Calculated properties

1T-TaS2 (P-3m1), sheet, 1 layer / LDA / work function: 5.3 eV [expt.: TaS2 (P-3m1): work function 5.2 eV]
RhGe (Pnma), (001) surface, 6.5 Å film / vdW-DF-cx / work function: 4.8 eV
(100) Ga$_3$PAsSb surface (Imm2), 6.0 Å film / revPBE / work function: 4.6 eV
WMoGeSi3 (Amm2), (010) surface, 6.8 Å film / GGA-PBEsol / work function: 4.4 eV
(110) FeCo$_4$ surface (I4/mmm), 6.9 Å film / GGA-PBEsol / work function: 4.7 eV
(110) rocksalt HfC surface, 11.5 Å film / PW91 / work function: 3.7 eV [expt.: HfC (Fm-3m): work function 4.63 eV]
MgTaN$_2$, (110) slab, about 9 Å thick ({100} on the underlying cubic axes) / r²SCAN (remark: doubtful) / work function: 2.6 eV
(0001) Na3As-type Rb$_3$As surface (P6$_3$/mmc), 16.3 Å film / LDA / work function: 2.2 eV
(110) TiTaRu$_2$ surface (P4/mmm), 6.5 Å film / GGA-PBE / work function: 4.7 eV
(001) CoAl$_4$ surface (I4/m), 3.8 Å film / GGA-PBEsol / work function: 4.0 eV
ScB2, (11-20) film, about 11 Å thick, with Hf for the outermost Sc / r²SCAN / work function: 4.1 eV
(11$\bar{2}$0) RhCo surface (P$\bar{6}$m2), 6.5 Å film / GGA-PBEsol / work function: 4.5 eV
Pt4Pd (C2/m), (100) surface, 12.0 Å film / GGA-PBEsol / work function: 5.6 eV
(010) PtPdGe$_2$ surface (Pmc2$_1$), 18.5 Å film / AM05 / work function: 4.6 eV
(001) Cu2Sb-type MnAlGe surface, 5.8 Å film / LDA / work function: 4.8 eV
CaGa (Cmcm), (100) surface, 7.9 Å film / PW91 / work function: 3.0 eV
Sb$_4$SSe$_2$Te$_3$ (Cm), two-dimensional structure, 3 layers / PBE+D3(BJ) (remark: doubtful) / work function: 4.2 eV
Cu$_3$Bi$_2$ (P$\bar{3}$m1), two-dimensional structure, 3 layers / r2SCAN+D3(BJ) / work function: 4.2 eV
khatyrkite (Al$_2$Cu), (101) slab, 5.6 Å film / vdW-DF-cx / work function: 4.3 eV
Fe, (0001) film, about 10 Å thick / optB88-vdW (remark: doubtful) / work function: 5.4 eV
(10$\bar{1}$0) anti-NiAs-type RhB surface, 11.6 Å film / GGA-PBEsol / work function: 4.5 eV
TaNbS$_2$Se$_2$ (Cm), two-dimensional structure, 1 layer / PBE+D3(BJ) / work function: 5.7 eV
(010) ordered WGe$_{0.5}$Si$_{1.5}$ surface (Cmmm), 4.0 Å film / GGA-PBE / work function: 4.5 eV
GeSb2Te4, Ga substituting for Ge in a sheet, 1 in 4 / LDA / work function: 4.9 eV
(11$\bar{2}$0) FeCo$_2$ surface (P$\bar{6}$m2), 7.3 Å film / r²SCAN / work function: 4.3 eV
Ag, (111) slab, about 9 Å thick, with Cu for the outermost Ag / GGA-PBEsol / work function: 4.6 eV
(11$\bar{2}$0) CuZnO$_2$ surface (P3m1), 8.0 Å film / PBE+U / work function: 5.7 eV
(100) TaNbCN surface (Imm2), 7.5 Å film / GGA-PBE / work function: 4.2 eV
SnGeBi$_4$Te$_8$ (Cm), two-dimensional structure, 2 layers / PBE+D3(BJ) (remark: doubtful) / work function: 5.1 eV
GaSe, neutral Ga-on-Se antisite defect in a sheet, 36-atom cell / revPBE+D3(BJ) (remark: doubtful) / work function: 4.7 eV
(11$\bar{2}$0) Ta$_2$BP surface (R$\bar{3}$m), 6.7 Å film / GGA-PBE / work function: 4.2 eV
(001) rocksalt ZrN surface (Fm$\bar{3}$m), 15.9 Å film / LDA / work function: 2.7 eV [expt.: ZrN (Fm-3m): work function 3.9 eV]